| Compound | Symmetry | Case | observed | Theory | Remark | Result |
|---|---|---|---|---|---|---|
| InS | - | freestanding sheet | - | DFT (r2SCAN) | - | electron affinity 4.4 eV |
| AlInO3 | Cc | +1.5% strain applied along the [010] axis | - | HSE06@PBE | - | theoretical smallest direct gap 3.903 eV |
| CuAu-ordered Ga0.5Al0.5N | P-4m2 | (110) biaxial strain, ε = -1.5% | Ga0.5Al0.5N (alloy, P63mc): electronic permittivity = 4.4 (film, in the basal plane, infrared ellipsometry) | DFT (PBEsol) | - | lowest optical phonon at the zone centre (negative if imaginary) 254.0 cm⁻¹; mean electronic relative permittivity 5.149; long-wavelength refractive index (mean over directions) 2.269 |
| Bi2Cs3 | C2/c | - | a = 10.078, b = 10.321, c = 10.145 Å (on the paper's own axes) | DFT (PBEsol) | - | lattice constant a 9.910 Å; lattice constant b 10.36 Å; lattice constant c 10.01 Å; density 5.462 g/cm³; mean distance to the nearest neighbour 3.501 Å; β of the conventional cell 104.7 ° |
| B20 CoSi | P213 | - | a = 4.444 Å (cubic chiral B20 (FeSi type), single crystal, 300 K, single-crystal X-ray diffraction), density = 6.58 g/cm³ | DFT (PBEsol) | - | lattice constant a 4.387 Å; density 6.847 g/cm³; mean distance to the nearest neighbour 2.298 Å |
| Al3B5N8 | Pmm2 | at 2 GPa | - | HSE06@PBE | - | theoretical band gap 4.9 eV |
| ordered Mg0.5Zn0.5O | R3m | -1.2% strain applied along the [11-20] axis | - | DFT-LDA | - | energy relative to the unstrained cell 0.640 meV/atom; uniaxial stress, positive in tension -1.508 GPa |
| TaLuO4 | P-4m2 | - | - | MACE-MPA-0+D3(BJ) (machine-learned potential) | - | energy of formation -3.4 eV/atom |
| SnGe11 | P3m1 | - | - | DFT (PBE) | - | volume 25 Å³/atom |
| Bi2Mg2Ca | P-3m1 | -1.5% strain applied along the [11-20] axis | - | DFT (PBE) | - | theoretical band gap 0.7 eV |
| Ni2Co3Si10 | Immm | - | - | MS2 | - | theoretical band gap 0.0 eV |
| MgSiAs2 | P3m1 | - | - | PET-OMat-S (machine-learned potential) | - | volume 25 Å³/atom |
| AlBN2 | R3m | (0001) biaxial strain, ε = +2% | - | DFT (PBEsol) | doubtful | hole mass (harmonic mean over directions) 0.655 m_e |
| NiPtGeSi | Pm | - | - | SevenNet-0 (machine-learned potential) | - | bulk modulus 139 GPa |
| SnCoNa2O4 | C2/m | (001) biaxial strain, ε = -2% | - | DFT (r2SCAN) | - | longest distance from Co to its first shell of neighbours 2.249 Å; strain normal to the (001) plane 1.281 % |
| MnO | R-3m | - | ordered moment = 4.61 μB (for Mn, 2 K, neutron powder diffraction) | DFT (PBEsol) | - | largest spin moment on one atom 4.250 μB |
| HfTa3C4 | C2/m | - | - | DFT (r2SCAN) | - | volume 11 Å³/atom |
| ordered MoSe1.25Te0.75 | Pm | (001) biaxial strain, ε = -1.5% | - | PBE+D3(BJ) | without LO-TO splitting | top optical phonon 334 cm-1 |
| ordered CoGe0.5Si0.5 | P21 | - | - | DFT (PBE) | - | density 7.787 g/cm³; mean distance to the nearest neighbour 2.340 Å; lattice constant a 4.528 Å; lattice constant b 4.531 Å; lattice constant c 4.544 Å; β of the conventional cell 90.63 ° |
| Ni2Co3Fe3 | Pmmm | - | - | PET-OMat-S (machine-learned potential) | - | volume 11 Å³/atom |
| ordered Si2.5Ge0.5C2 | R3m | - | - | DFT-LDA | - | density of states within about 0.2 eV of the Fermi level 0.189 states/eV per atom |
| Y2GaBN4 | P3m1 | - | - | DFT (PBEsol) | - | density 4.908 g/cm³; mean distance to the nearest neighbour 1.909 Å; lattice constant a 3.398 Å; lattice constant c 10.64 Å; mean distance from the Y site to its 4 nearest neighbours 2.188 Å |
| RbCsSiBrI5 | Imm2 | under biaxial strain of +2.4% in the (001) plane, other dimensions fixed | - | DFT (r2SCAN) | - | theoretical band gap 0.8 eV |
| Na3Sb | Pmm2 | cell parameters taken from Ag3Sb | - | DFT (PBE) | - | mean distance to the nearest neighbour 2.966 Å; mean distance from the Na site to its 12 nearest neighbours 3.067 Å |
| Mn2NiTe4 | Fd-3m | - | - | SevenNet-l3i5 (machine-learned potential) | without LO-TO splitting | top optical phonon 219 cm-1 |
| TaNb4N5 | P-6m2 | - | - | DFT-LDA | - | density of states within about 0.2 eV of the Fermi level 0.100 states/eV per atom |
| ordered Sn0.5Si0.25Ge0.25O2 | Pmmm | - | - | HSE06@PBE | - | theoretical band gap 3.0 eV |
| B20 NiSi | - | (001) biaxial strain, ε = -1% | unstrained NiSi (orthorhombic, Pnma): density = 5.92 g/cm³ (theoretical density) | DFT (PBE) | - | density 6.261 g/cm³; mean distance to the nearest neighbour 2.367 Å; shortest distance from Si to its first shell of neighbours 2.367 Å; longest distance from Si to its first shell of neighbours 2.466 Å; strain normal to the (001) plane 1.529 % |
| ordered Mg0.5Hg0.5S | P4/mmm | - | - | PET-OMat-S (machine-learned potential) | - | lowest optical phonon at the zone centre (negative if imaginary) 64.99 cm⁻¹ |
| SnGeSSe | Pmc21 | +1% biaxial strain in the (001) plane | - | HSE06@PBE | - | theoretical band gap 1.1 eV |
| YGaN2 | R-3m | - | - | optB88-vdW | - | hole mass (harmonic mean over directions) 0.669 m_e; shear modulus (Hill average) 41.89 GPa; Young's modulus (Hill average) 116.2 GPa; elastic constant C11 296.4 GPa; elastic constant C12 128.1 GPa |
| AuZn2 | I4/mmm | +0.75% uniaxial strain along [110] | - | PET-MAD-S 1.6 (machine-learned potential) | - | lowest optical phonon at the zone centre (negative if imaginary) 101.7 cm⁻¹ |